When InCu7O4 (C2/m, no. 12) (biaxial ε_∥ = -1%, (001) plane) is calculated with HSE06+D3(BJ), the calculated band gap is 1.11 eV.

We ran PBE+D3 on tetragonal LiInO2 (biaxial ε_∥ = -2.4%, (001) plane) and found that its calculated band gap is 1.80 eV. In the lab, LiInO2 (I41/amd) shows an optical gap of 4.0 eV (from a Tauc plot, at an unstated temperature, by diffuse reflectance, on a powder).

When β-quartz SiO2 is calculated with HSE06@PBE, the calculated band gap is 7.45 eV. As measured, SiO2 (amorphous, fused silica) has a band gap of 9.0 eV (298 K).

When LaY (R3m, no. 160) is calculated with r2SCAN, the calculated band gap is 0.00 eV. Measurements on LaY (phase not stated) find a band gap of 0 eV (a metal, no gap).

We ran rev-vdW-DF2 on MgGeO2 (Cmc21, no. 36) (uniaxially strained by +1.5% along [010], zero transverse strain) and found that its calculated band gap is 1.86 eV.

When NiPdGeSi (Pm, no. 6) (biaxial ε_∥ = -1%, (100) plane) is calculated with PBE, the calculated band gap is 0.00 eV.

We ran PBE+D3 on MgZnSn2O6 (R3, no. 146) and found that its calculated band gap is 1.66 eV.

When chalcopyrite CuGaSe2 is calculated with B3LYP, the calculated band gap is 1.36 eV. Measurements on it find a band gap of 1.7 eV (experimental value quoted from Samanta).

When an atomically thin sheet of GeBi2Te4 (in the MnBi2Te4 lattice) is calculated with vdW-DF, the calculated band gap is 1.14 eV.

We ran MS2 on LaGeNO2 (Pmma) and found that its calculated band gap is 0.00 eV.

We ran GFN1-xTB (tight binding) on gamma-Si3N4 (Fd-3m, no. 227) (at 4.5 GPa) and found that its calculated band gap is 4.63 eV. Measurements on Si3N4 (γ, spinel, Fd-3m) at ambient pressure find a band gap of 5.05 eV (direct).

When Sn3Ge5 (Pm, no. 6) (strained +4.5% in shear between [100] and [010]) is calculated with r2SCAN (remark: doubtful: the gap is so narrow that the bands may be crossed or inverted), the calculated band gap is 0.10 eV.